DFT results

DFT (PBEsol) gives the (110) surface plane of Mg₂PdZn (space group No. 123) (6.8 Å thick layer) a calculated band-gap energy of 0.00 eV. MS2 predicts that Cd₁₂S₁₀TeSe (space group No. 1) (remark: doubtful: it includes the strain energy of another functional's geometry) has an E_form of -0.58 eV/atom. PBE+D3(BJ) predicts that a 2D sheet of SnSSe (space group No. 156) (2L) (remark: doubtful) has a valence band maximum below the vacuum level of 6.36 eV. DFT (PBEsol) gives a neutral sodium monovacancy in NaFeO₂ (space group No. 12) (cell size N_atoms = 32) a mean outward relaxation of the nearest neighbours around the defect of 0.125 Å and a max. displacement of host atoms of 0.219 Å. DFT (PBE) predicts that a neutral aluminum monovacancy (site 3 of 5) in Al₅PAs₄ (space group No. 8) (cell size N_atoms = 30) has a mean outward relaxation of the nearest neighbours around the defect of -0.171 Å and a max. displacement of host atoms of 0.178 Å. SevenNet-l3i5 (machine-learned potential) gives the (100) surface plane of Ba-122 (BaFe₂As₂) (11.7 Å thick layer) a surface energy per unit area of 0.76 J m⁻². DFT (PBE) gives the (101̄0) surface plane of Cs₂ZrF₆ (space group No. 164) (21.4 Å thick layer) a conduction band minimum below the vacuum level of 0.61 eV. GFN1-xTB (tight binding) predicts that SnSi₂Ge₅ (space group No. 111) has a volume of 24.4 Å^3/atom. DFT (PBEsol) gives a zinc substitutional on indium in Nb₄InC₃ (space group No. 194) (25% Zn doping) a length of lattice vector a of 3.136 Å, a length of lattice vector c of 24.51 Å, an average distance from the dopant site to its 12 nearest neighbors of 2.983 Å and a per-atom volume change ΔV/V0 of -1.170 %. DFT (PBE) predicts that a (100) film of ZrO2 (about 8 Å thick, with S for the outermost O) has a conduction band minimum below the vacuum level of 5.16 eV. DFT (PBEsol) gives a neutral N vacancy (next to 1 Hf and 5 Ti) in HfTi2N3 (space group I4/mmm) (30-atom cell) a mean outward relaxation of the nearest neighbours around the defect of 0.095 Å and a max. displacement of host atoms of 0.103 Å. DFT (PBEsol) predicts that the (110) surface plane of NbRuCoAl (space group No. 99) (6.5 Å thick layer) has a surface energy per unit area of 2.10 J m⁻². HSE06 hybrid DFT gives a 2D sheet of GeSnSTe (space group No. 38) (2L) a calculated band-gap energy of 0.40 eV. DFT (PBE) gives the (11-20) surface of Cd2Hg2S3Se (space group P3m1) (4.3 Å film) a valence band maximum below the vacuum level of 5.81 eV. DFT (PBEsol) predicts that a carbon substitutional on nitrogen (site 1 of 4) in GeSi₂N₄ (space group No. 160) (1-in-16 replacement) (remark: doubtful) has a total magnetization of the cell of 0.471 μ_B and a maximum local spin moment of 0.127 μ_B. DFT-LDA predicts that a niobium substitutional on tantalum in VTaC₂ (space group No. 166) (1-in-7 replacement) has a length of lattice vector a of 3.030 Å, a length of lattice vector c of 14.65 Å, an average distance from the dopant site to its 6 nearest neighbors of 2.178 Å and a per-atom volume change ΔV/V0 of 0.018 %. r2SCAN+D3(BJ) gives a 2D sheet of skippenite (Bi₂Se₂Te) (space group No. 166) (2L) a calculated direct gap Eg,dir of 0.978 eV. Experimentally, bulk Bi2Se2Te (alloy, R-3m) has a band gap of 0.25 eV (ARPES at 10-80 K). DFT (PBEsol) predicts that Ca₆AuMg (space group No. 12) has an E_form of -0.16 eV/atom. DFT (PBEsol) gives Pb substituting for Mo in MoRu7 (space group Cmm2) (1 in 4) a density of states N(E) averaged over approximately EF ± 0.4 eV of 0.814 states/eV per atom. HSE06 hybrid DFT gives a 2D sheet of Zr₂Ti₂S₅Se₃ a calculated band-gap energy of 0.60 eV. DFT (PBE) gives the (100) surface of HfSnO4 (space group Cmmm) (6.8 Å film) a valence band maximum below the vacuum level of 7.68 eV. PBE+D3(BJ) predicts that Pt₃S₂Se₄ (space group No. 164) has a length of lattice vector a of 3.705 Å and a length of lattice vector c of 14.34 Å. DFT (PBEsol) predicts that GaAlAsSb (space group No. 156) has a volume of 26.0 Å^3/atom. AM05 predicts that the (11-20) surface of Cd2ZnS2Se (space group P3m1) (6.2 Å film) has a conduction band minimum below the vacuum level of 3.63 eV.